Computed values

Crystal & Space group & Case & Theory & Remark & Result & experiment \\
\hline
C$_5$Ni$_2$Th$_4$ & #47 & - & r²SCAN & - & mean atomic volume 15.9 A^3/atom & - \\
O$_4$Sn$_2$Ti & #135 & temperature: 300, grain: 20, mass of: Sn, mass: 300.0 & Boltzmann equation in r2SCAN, with Sn's mass set to 300 & - & relative coherence contribution to the lattice thermal conductivity at 300 K (BTE, r2SCAN, one element's mass changed) 15.90 %; Γ$_{4ph}$/Γ$_{total}$ of heat-carrying phonons at 300 K (r2SCAN, BTE, mass of one element changed) 12.8 %; phonon MFP at 50% κ$_L$ accumulation at 300 K from the r2SCAN BTE with the atomic mass of one element modified 21.7 nm; r2SCAN phonon thermal conductivity in the a direction at 300 K from Boltzmann transport theory with one element's mass artificially altered 1.77 W/m·K; κ$_l$,b (300 K, BTE, r2SCAN, mass substitution on one element) 1.77 W/m·K; c-axis lattice thermal conductivity at 300 K from the Boltzmann transport equation in r2SCAN with the atomic mass of one element altered 5.71 W/m·K & - \\
Cs$_2$GeS$_3$ & #64 & - & HSE & - & theoretical E$_g$ (direct) 2.65 eV & - \\
Zr3N & P6322 & spin-orbit: if heavy & r²SCAN & - & r2SCAN square-wire resistivity ρ (w = 8 nm, T = 300 K, any SOC correction included) 69.7 micro-ohm cm & - \\
AgCaGa$_6$ & #123 & - & r²SCAN & - & mean atomic volume 19.7 A^3/atom & - \\
CaGa4O7 & C2/c & - & AMSET without the carriers' screening of phonons (r2SCAN's bands fitted to HSE06's, with spin-orbit coupling) & - & polar optical phonon (POP) fraction of intrinsic electron scattering at 900 K 99 %; ratio of the maximum n-type power factor along the best axis to the worst-axis power factor at the same carrier concentration (AMSET, 900 K) 1.0; maximum n-type power factor along the best axis at 900 K (AMSET) 2.0 μW/(cm K²); n-type electrical conductivity from AMSET at a carrier density of 10¹⁹ cm⁻³ and T = 900 K 11 S/cm; μ$_e$ (n = 10¹⁹ cm⁻³, 900 K, AMSET) 7 cm²/Vs & - \\
MgHg2CdSe4 & I-42m & - & a calculation of effective masses (r2SCAN on HSE06's structure, without spin-orbit coupling) & - & electron density-of-states effective mass 0.08 m_e; hole density-of-states effective mass 1.59 m_e; mean hole effective mass m$_h$* 0.79 m_e; minimum energy separation to the next conduction band for states near the CBM 2.89 eV; electron effective mass in the lightest direction 0.08 m_e; m*$_e$ along the heaviest axis 0.09 m_e & - \\
ZrSn2O6 & P-31m & - & r²SCAN & - & total (electronic + ionic) dielectric constant 18.0 & - \\
O$_3$SZn$_4$ & #121 & - & a thermal average over PBEsol's bands (fitted to HSE06's) & - & conduction-band conductivity mass m*$_σ$ based on HSE06 band energies 0.231 m_e & - \\
Ca2IrO5 & Pnma & - & r²SCAN & - & theoretical E$_{gap}$ 0.67 eV & - \\
Ta4Mo3 & C2/m & - & Ziman's formula (on r2SCAN's electron-phonon coupling, with PBEsol's spin-orbit correction) & - & (1/ρ)(dρ/dT) of the phonon-limited resistivity at 300 K in r2SCAN with any SOC correction 0.366 % per K & - \\
GeMn$_2$O$_4$ & #74 & - & r²SCAN & - & mean atomic volume 11.3 A^3/atom & - \\
InS$_4$Sn$_2$ & #166 & - & r²SCAN & - & shear modulus of elasticity 15 GPa; Young modulus 39 GPa & - \\
CaPt6P2 & Pa-3 & - & r²SCAN & - & magnetization M 0.00 Bohr magnetons per atom & - \\
N$_2$Y$_3$ & #166 & - & r²SCAN & - & rms group velocity of electrons at the Fermi energy 3.42 10⁵ m/s; plasma energy along the a direction 3.38 eV; ħω_p,b 3.38 eV; c-axis plasma frequency 1.45 eV; r2SCAN mean in-plane plasma frequency ω$_p$,∥ 3.38 eV & - \\
rock-salt MnO & Fm-3m & - & r²SCAN & - & crystal density 5.48 g/cc; energy of cohesion 4.91 eV/atom & density = 5.36 g/cm³ (manganosite, specific gravity of mineral), cohesive energy = 219 kcal/mol (six-coordinate structure) \\
S$_2$SnTa & #194 & - & r2SCAN+rVV10 & - & magnetization M 0.00 Bohr magnetons per atom & - \\
O$_3$SrZn$_2$ & #36 & - & r2SCAN0 & - & theoretical E$_g$ (direct) 4.35 eV; crystal density 5.27 g/cc; E$_{compound}$ − E$_{competing}$ phases 24 meV/atom & - \\
zinc-blende SZn & - & - & HSEsol & without LO-TO splitting & maximum zone-center phonon frequency (no LO-TO splitting) 284 cm⁻¹ & highest zone-centre phonon = 277 cm⁻¹ (Raman scattering at room temperature) \\
Fe$_6$Ni$_5$Rh & #65 & - & r²SCAN & - & maximum local magnetic moment 3.04 μB; saturation magnetic polarisation J$_s$ 1.81 T; absolute DOS spin polarization at E$_F$ 57 %; min(E$_{non}$-FM) − E$_{FM}$ 35 meV per magnetic atom & - \\
GaIn$_2$P$_3$ & #119 & - & Boltzmann equation in the hybrid HSE06 & - & off-diagonal share of the lattice thermal conductivity at 300 K in an HSE06 BTE calculation 0.13 %; κ$_L$,max/κ$_L$,min at 300 K (HSE06, BTE) 1.40; smallest eigenvalue of κ$_{lat}$ (HSE06, phonon BTE, T = 300 K) 37.18 W/m·K; average fractional linewidth Γ/ω at T = 300 K from the HSE06 phonon BTE 0.27 %; orientation-averaged phonon thermal conductivity at 300 K calculated with the HSE06 hybrid functional 47.1 W/m·K & - \\
AsGeLa$_4$Te$_2$ & #10 & - & r²SCAN & - & lowest plasma energy ħω_p over all polarisations 2.87 eV; second-largest principal plasma energy ħω_p as a fraction of the largest 0.99; fraction of incident solar radiation absorbed by a flat surface 67 %; daylight transmittance at a film thickness of 10 nm 51 %; negative of the ratio of the real to the imaginary part of the permittivity at 633 nm 0.00; reflectance at 633 nm 27 % & - \\
C$_2$HfZr & #166 & spin-orbit: if heavy & the Boltzmann equation for a metal (r2SCAN, scaled by Ziman's formula, with PBEsol's spin-orbit correction) & - & Ziman resistivity ρ$_e$-ph at T = 77 K (r²SCAN plus SOC correction, if any) 0.96 micro-ohm cm & - \\
Zn2MnTa2O8 & C2/c & - & r²SCAN & - & mean atomic volume 11.5 A^3/atom & volume = 11.48 Å³/atom (diffraction) \\
AuPb3 & Pm-3m & - & r²SCAN & - & current spin polarisation (positive for majority spin) 0.00 %; lowest plasma frequency ω$_p$ along any direction 6.66 eV; plasma frequency maximized over polarization directions 6.66 eV; resistivity × mean free path (ρλ) 12.2 10⁻¹⁶ Ω m²; product of bulk resistivity and mean free path along the most favourable axis 12.2 10⁻¹⁶ Ω m²; worst-axis ρλ product 12.2 10⁻¹⁶ Ω m² & - \\
Ca$_3$MoO$_6$ & #14 & - & r2SCANh & without LO-TO splitting & maximum zone-center phonon frequency (no LO-TO splitting) 799 cm⁻¹ & - \\
Mg4ZnSe5 & R3m & - & r²SCAN & - & lattice contribution to the thermal conductivity along a at 300 K (Boltzmann transport, r2SCAN functional) 15.36 W/m·K; b-axis κ$_l$ at T = 300 K obtained by solving the BTE with the r²SCAN functional 15.36 W/m·K; κ$_L$,c(300 K) from DFT (r2SCAN) + phonon BTE 10.90 W/m·K; r2SCAN BTE mean free path Λ$_{50}$ at 50% thermal conductivity accumulation at 300 K 71.0 nm; directionally averaged lattice thermal conductivity κ$_l$ at 300 K for a monoisotopic composition (Peierls–Boltzmann equation, r2SCAN) 14.83 W/m·K; 4-phonon to total scattering rate ratio for heat-carrying modes (phonon BTE, r2SCAN, 300 K) 15.4 % & - \\
Bi$_2$Se$_5$Te & #63 & - & r2SCAN+D4 & - & magnetization M 0.00 Bohr magnetons per atom & - \\
O$_6$Sn$_3$W & #148 & - & r2SCAN, of the electrons alone, at long wavelengths & - & birefringence 0.239; real part of the refractive index 3.102 & - \\
Tl2Cu2SnTe4 & Fmm2 & - & HSE & - & theoretical E$_{gap}$ 0.79 eV & - \\
AlGeSc & #63 & - & r²SCAN & - & second-largest principal plasma energy ħω_p as a fraction of the largest 0.86; fraction of incident solar radiation absorbed by a flat surface 45 %; daylight transmittance at a film thickness of 10 nm 20 %; negative of the ratio of the real to the imaginary part of the permittivity at 532 nm 0.00; reflectance at 532 nm 53 %; difference in %R between polarizations (λ = 532 nm) 2 points & - \\
Au$_2$Li$_3$Mg & #12 & - & r²SCAN & - & formation enthalpy -0.46 eV/atom & - \\